Computed values

Formula; Symmetry; measured; Method; Calculated electronic band gap [eV]
cubic perovskite LaAlO3; -; LaAlO3 (perovskite): band gap 5.6 eV (d-state bandgap); DFT-HSE06; 4.9
MoPt; Pmma; -; revTPSS; 0.0
pyroxene-type BiGaO3; -; -; r²SCAN+rVV10; 2.4
cubic BAs; -; band gap 1.83 eV (zincblende, single crystal, UV-Vis transmission); DFT-HSE06; 1.8
In2AlAsSe3; Cm; -; DFT-HSE06; 1.1
Tl3S2; Pm; -; DFT-HSE06; 0.5
Lu2HgTe4; Fd-3m; -; r²SCAN0; 0.7
MgBe2H6; Ibam; -; r²SCAN+rVV10; 5.4
BaZnPF; P4/nmm; -; DFT-HSE06; 1.2
Sr5Nb4O15; P-3c1; optical gap 4.04 eV (at an unstated temperature, from the onset of diffuse reflectance, on a powder); DFT-HSE06; 4.5
SiTe; R3m; SiTe (amorphous): optical gap 1.24 eV (mobility edge to mobility edge transition, pump-probe reflectivity); DFT-HSE06; 0.1
Cs2RuO4; Pnma; -; DFT-HSE06; 2.7
BiGaS3; P2_1/m; -; DFT-HSE06; 2.1
cubic perovskite AgMgF3; Pm-3m; -; DFT-HSE06; 4.2
Cs3Bi; Fm-3m; band gap 0.55 eV (β); DFT-HSE06; 0.8
rock-salt BaTe; -; -; DFT-HSE06; 2.3
BaSr2(AsO4)2; R-3m; -; DFT-HSE06; 6.1
NaRhO2; P6_3/mmc; NaRhO2 (R-3m): band gap 1.8 eV (298 K, UV-vis diffuse reflectance); DFT-HSE06; 3.1
AlCrSbO6; P-42_1m; -; DFT-r2SCAN; 0.0
Na2PdH4; I4/mmm; -; r²SCANh; 3.3
AgScSe2; P2_12_12_1; -; DFT-HSE06; 1.7
PtThTe2; P3m1; -; DFT-HSE06; 0.8
Sr4Ni3O9; P321; -; DFT-r2SCAN; 1.0
YMn2GeSi; I4mm; -; DFT-r2SCAN; 0.0